Simulation summary

Compound  Space group  System  measured  Method  Remark  Result
InAl<sub>5</sub>N<sub>2</sub>P<sub>4</sub>  Pm  -  -  GGA-PBEsol  -  volume 17.4 Å³ per atom
In<sub>2</sub>ZnS<sub>4</sub>  -  isolated sheet  -  GGA-PBE  doubtful  work function 6.46 eV
Hf<sub>3</sub>Se<sub>5</sub>Te  Cm  -  -  PBE+D3(BJ)  -  lattice constant a 14.01 Å; lattice constant b 3.740 Å; lattice constant c 8.976 Å; density 7.778 g/cm³; mean distance to the nearest neighbour 2.680 Å; β of the conventional cell 106.1 °
HgGeBr<sub>5</sub>Cl  -  isolated sheet  -  PBE+D3  doubtful  electron affinity 5.26 eV
kesterite ZnAg<sub>2</sub>SiSe<sub>4</sub>(100) surface  -  12.0 Å thin film  -  GGA-PBE  -  mean distance to the nearest neighbour 2.382 Å; distance between the film's outermost nuclei 12.40 Å; shortest distance between two atoms 2.214 Å
HgS  P63mc  F substituting for S (site 1 of 3), 1 in 18  -  GGA-PBEsol  -  substitution energy -1.01 eV
In<sub>2</sub>AuSb<sub>2</sub>  P2/c  -  -  PET-OMAD-S (machine-learned potential)  -  lowest optical phonon at the zone centre (negative if imaginary) 26.07 cm⁻¹
TiHfO<sub>4</sub>  P2/c  -  TiHfO4 (orthorhombic alpha-PbO2 type, disordered, Pbcn): formation enthalpy -2034 kJ/mol (powder, 298 K, oxide-melt solution calorimetry with tabulated oxide enthalpies)  TPSS  doubtful: it includes the strain energy of another functional's geometry  formation energy -3.31 eV per atom
CaMgSi  Pnma  (001) surface, 16.5 Å film  -  r2SCAN+D3(BJ)  -  ionization potential 2.62 eV
GaInAlPSb<sub>2</sub>(110) surface  C222<sub>1</sub>  11.5 Å thin film  -  PBE0@PBE  -  ionization potential 5.00 eV
ZrHf  P-6m2  -  -  GGA-PBEsol  -  density of states within about 0.4 eV of the Fermi level 0.976 states/eV per atom
Bi<sub>2</sub>AuAgK<sub>4</sub>  C2/m  -  -  MACE-MPA-0 (machine-learned potential)  -  bulk modulus 18 GPa
NbWS<sub>3</sub>Te  P3m1  As<sub>S</sub> defect (site 3 of 3), 16.7% As doping  -  PBE+D3(BJ)  doubtful  density of states within about 0.4 eV of the Fermi level 0.657 states/eV per atom
wurtzite AlAs(10-10) surface  P6<sub>3</sub>mc  13.8 Å thin film  -  LDA  -  mean distance to the nearest neighbour 2.412 Å; distance between the film's outermost nuclei 11.97 Å; shortest distance between two atoms 2.342 Å
FeMn<sub>2</sub>SSe<sub>2</sub>  P3m1  Va<sub>Se</sub><sup>×</sup> defect (next to 3 Fe and 3 Mn), 24-atom host supercell  -  GGA-PBEsol  -  mean outward shift of the defect site's first shell of neighbours 0.068 Å; largest shift of a host atom 0.504 Å
B2 CoAl  Pm-3m  neutral Al-on-Co antisite, 32-atom cell  -  GGA-PBE  -  mean outward shift of the defect site's first shell of neighbours 0.088 Å; largest shift of a host atom 0.088 Å